First-principles data

Formula	Space group	Case	experiment	Method	Result
rhombohedral Mn2P2S3Se3	R3, No. 146	-	-	r2SCAN+rVV10	cell length a 6.198 angstrom; length of lattice vector c 19.69 angstrom; theoretical density 3.840 g/cm3; average distance from each atom to its closest neighbor 2.209 angstrom; shortest Mn–neighbor distance in the first coordination shell 2.606 angstrom; distance from Mn to its farthest first-shell neighbor 2.713 angstrom
monoclinic W2MoHfSi5	Cm, No. 8	-	-	r²SCAN	formation energy -0.2 eV atom⁻¹
Cs2Te	Fdd2	-	Cs2Te (Pnma): band gap = 3.2 eV (p-type)	HSE06@PBE	theoretical band-gap energy 2.7 eV
monoclinic IrCoGeSi	P2_1, No. 4	+3% biaxial strain in the (001) plane	-	GGA-PBE	distance from Si to its farthest first-shell neighbor 3.114 angstrom; (001) out-of-plane strain -2.963 %
VMoSe4	P21/m	-	-	PBE+D3(BJ)	volume per atom 20 A^3/atom
molybdenum(IV) selenide	-	sheet, +0.75% biaxial strain in its plane	-	Stillinger-Weber (force field)	strain-induced change in total energy 1.478 meV per atom; mean in-plane 2D stress (positive = tensile) 0.982 N/m
VWO5	I4mm	at 2.5 GPa	-	GGA-PBEsol	density of states within about 0.2 eV of the Fermi energy 0.304 states/eV per atom
Ga3AlP3Sb	Pmm2	on the lattice of Ga3AlAs3Sb	-	HSE06+D3(BJ)-ATM	theoretical smallest valence-to-conduction band gap at the same k-point 1.444 eV
tetragonal KNa2AsO4	I-42m, No. 121	on the lattice of KAg2AsO4	-	SevenNet-l3i5 (machine-learned potential)	Hill shear modulus 19.66 GPa; Hill-averaged Young's modulus 49.42 GPa; elastic stiffness coefficient c11 76.84 GPa; elastic stiffness coefficient c12 9.06 GPa; elastic stiffness coefficient c13 22.52 GPa; elastic stiffness coefficient c33 46.44 GPa
monoclinic Ca2SbVO6	P2_1/c, No. 14	-	-	GGA-PBE	mean Sb-site bond distance (CN = 4) 2.043 angstrom
trigonal PdTeSe	P3m1, No. 156	-1% biaxial strain in the (11-20) plane	-	PBE+D3(BJ)	cell length a 3.894 angstrom; length of lattice vector c 14.42 angstrom; theoretical density 8.152 g/cm3; average distance from each atom to its closest neighbor 2.602 angstrom; shortest Te–neighbor distance in the first coordination shell 2.645 angstrom; distance from Te to its farthest first-shell neighbor 2.659 angstrom
cubic IrCoAl2	Fm-3m, No. 225	-	-	PET-OMat-S (machine-learned potential)	formation energy -0.8 eV atom⁻¹
tetragonal Rb3TiF7	P4/mbm, No. 127	-	-	HSE	theoretical band-gap energy 5.0 eV
Chevrel-phase NaMo6Se8	-	+3% biaxial strain in the (10-10) plane, other dimensions held	-	GFN1-xTB (tight binding)	theoretical band-gap energy 0.0 eV
Fe2CoPdB4	Pm	-	-	PET-OMat-S (machine-learned potential)	Hill shear modulus 110.5 GPa; Hill-averaged Young's modulus 288.9 GPa
Pb4C3Ge	P-43m	-	-	MACE-MPA-0 (machine-learned potential)	volume per atom 22 A^3/atom
TaNb3Sb4	Pmm2	-	-	MACE-MPA-0 (machine-learned potential)	volume per atom 22 A^3/atom
orthorhombic Pb2HfTiO6	Pmm2, No. 25	-	-	GW (G₀W₀@PBE)	theoretical smallest valence-to-conduction band gap at the same k-point 3.655 eV
orthorhombic HfTi2VSi4	Pmmm, No. 47	-	-	LAK	density of states within about 0.2 eV of the Fermi energy 0.526 states/eV per atom
Hf2ZrS5Se	P3m1	-0.75% biaxial strain in the (0001) plane	-	PBE+D3(BJ)	volume per atom 22 A^3/atom
cadmium diiodide	-	sheet	-	GGA-PBEsol	lowest Γ-point phonon frequency excluding acoustic modes (imaginary reported as negative) 51.84 1/cm
Mg3ZnS3Se	Pmm2	-2% biaxial strain in the (001) plane	-	GGA-PBEsol	lowest Γ-point phonon frequency excluding acoustic modes (imaginary reported as negative) 52.59 1/cm; mean high-frequency relative permittivity 4.744; mean long-wavelength refractive index 2.178
rock-salt indium monophosphide	-	-	-	GGA-PBEsol	density of states within about 0.2 eV of the Fermi energy 0.519 states/eV per atom; avg. Fermi velocity v_F 7.542 10⁵ m/s; ΔE relative to the WZ phase 179.9 meV per atom
tetragonal SrAl2ZrO6	I-42m, No. 121	-	-	GGA-PBE	theoretical smallest valence-to-conduction band gap at the same k-point 2.845 eV
trigonal ordered GeS1.5Se0.5	P3m1, No. 156	-	-	PBE+D3(BJ)	theoretical density 4.459 g/cm3; average distance from each atom to its closest neighbor 2.447 angstrom; cell length a 3.451 angstrom; length of lattice vector c 11.57 angstrom; mean Ge-site bond distance (CN = 6) 2.457 angstrom
orthorhombic yttrium orthotantalate	Cmmm, No. 65	-	YTaO4 (P2/c): volume = 12.25 Å³/atom (diffraction)	GGA-PBE	volume per atom 13 A^3/atom
trigonal Sn3SSe2	P-3m1, No. 164	-	-	MACE-MPA-0 (machine-learned potential)	volume per atom 27 A^3/atom
Fe2PtNi	P2/m	-1.5% biaxial strain in the (001) plane	-	GGA-PBE	magnetization M 1.6 Bohr magnetons per atom
triclinic ZnFeF5	P-1, No. 2	-	-	r²SCAN	theoretical E_g sampled on the k-grid (possibly larger than the full-zone gap, set to 0 when less than 0.1 eV) 2.34 eV
CsCl-type PdMg	Pm-3m, No. 221	-	volume = 15.19 Å³/atom (diffraction)	WC	volume per atom 16 A^3/atom
monoclinic ZrPtS4	P2/m, No. 10	-	-	PBE+D3(BJ)	volume per atom 20 A^3/atom
orthorhombic NbWC2	Pmm2, No. 25	-	-	GGA-PBE	volume per atom 11 A^3/atom